Computed values

With MS2, we obtain for Ir1 Ta2 (I4/mmm) (uniaxially strained by -2% along [001]) a volume per atom of 16.4 Å3/atom.

Calculations on LaLiCdAs2 (P3m1) with PET-OMAD-S (machine-learned potential) yield a volume per atom of 23.3 Å3/atom.

With r2SCAN, we obtain for B1 C1 Mg4 (P3m1) a volume per atom of 14.7 Å3/atom.

Calculations on Cu2 Rb2 S4 Ti1 (P4₂/mcm) (+1% equibiaxial strain in (001)) with PET-OMat-S (machine-learned potential) yield a volume per atom of 23.9 Å3/atom. Experiment gives unstrained Cu2 Rb2 S4 Ti1 (P42/mcm) a volume of 22.95 Å³/atom (153 K, diffraction).

With BLYP, we obtain for B1 yttrium monoselenide a volume per atom of 25.3 Å3/atom. In experiments on it, the volume is 23.19 Å³/atom (diffraction).

With r2SCAN+rVV10, we obtain for La3Ag2NiGa2Sn (Imm2) a volume per atom of 22.9 Å3/atom.

Calculations on Al2 B5 Sb7 (I4̄m2) with r2SCAN yield a volume per atom of 21.1 Å3/atom.

With PET-OMat-S (machine-learned potential), we obtain for TaAs (tantalum arsenide) (I4₁md) (uniaxially strained by -1% along [100]) a volume per atom of 17.6 Å3/atom.

Calculations on TaRu2 (P6422) (at 4 GPa) with r2SCAN yield a volume per atom of 15.1 Å3/atom.

With MACE-MPA-0 (machine-learned potential), we obtain for Cs1 Gd4 Rb3 Te8 (R3̄m) a volume per atom of 39.7 Å3/atom.

Calculations on Ag1 Cu1 Ga2 W4 (Pm) (+3% equibiaxial strain in (001)) with HSE06 yield a volume per atom of 16.1 Å3/atom.

Calculations on Ge1 O4 Ti1 (Cmmm) with SevenNet-0 (machine-learned potential) yield a volume per atom of 10.3 Å3/atom.

With CAM-B3LYP, we obtain for ZnInPSe (R3m) a volume per atom of 24.6 Å3/atom.

Calculations on Al1 Mn2 Pt1 (P4/mmm) with HISS (remark: not the ground state) yield a volume per atom of 15.2 Å3/atom.

With PBEsol, we obtain for Cr2 Ta5 V1 (I4/mmm) (+3% equibiaxial strain in (110)) a volume per atom of 15.9 Å3/atom.

With PBEsol, we obtain for Au3 V1 (I4/mmm) (remark: not the ground state) a volume per atom of 16.3 Å3/atom.